Simulation summary

Calculations on a (10-10)-oriented surface of Y<sub>3</sub>NiIn<sub>3</sub>Sn<sub>2</sub> (P-62m, #189) (6.5 Å thick film) with mBEEF yield a calculated band gap of 0.00 eV. With HISS+SOC, we obtain for a (100)-oriented surface of SrZnBiSb (I4/mmm, #139) (4.5 Å thick film) a calculated band gap of 0.70 eV. Calculations on half-Heusler HfRhAs (F-43m) with r²SCAN0 yield a calculated band gap of 1.98 eV. With HSE06, we obtain for a (010)-oriented surface of ordered Zr<sub>0.4</sub>Ti<sub>0.6</sub>C (Immm, #71) (8.9 Å thick film) a calculated band gap of 0.00 eV. Calculations on SrCaAuAl (Amm2, #38) with WC yield a calculated band gap of 0.00 eV. Calculations on a (11-20) thin film of Pt<sub>2</sub>Zn<sub>4</sub>AlSi (~10 Å thick, indexed on the ordered crystal's axes) with HSE06 yield a calculated band gap of 0.00 eV. Calculations on Fe<sub>5</sub>Si (P4/mmm, #123) with PBEsol+DMFT yield a calculated band gap of 0.00 eV. With HSE06, we obtain for a (110)-oriented surface of Rb<sub>3</sub>TaSe<sub>2</sub>Po<sub>2</sub> (Fmm2, #42) (21.2 Å thick film) a calculated band gap of 2.20 eV. Calculations on a (010)-oriented surface of CaWO<sub>4</sub> (P2/c, #13) (17.3 Å thick film) with HSE06 yield a calculated band gap of 5.23 eV. Calculations on a 2D slab of Bi<sub>2</sub>Se<sub>2</sub>Te (R3m, #160) (2-layer slab) with HISS yield a calculated band gap of 0.99 eV. In experiments on bulk Bi2Se2Te (alloy, R-3m), the band gap is 0.25 eV (ARPES at 10-80 K). With HSE06, we obtain for the (100) surface of MgLaPd2Zn (I-4m2) (8.0 Å film) a calculated band gap of 0.00 eV. With WC, we obtain for a (10-11) thin film of Al (approx. thickness 11 Å, Co instead of the outermost Al) a calculated band gap of 0.00 eV.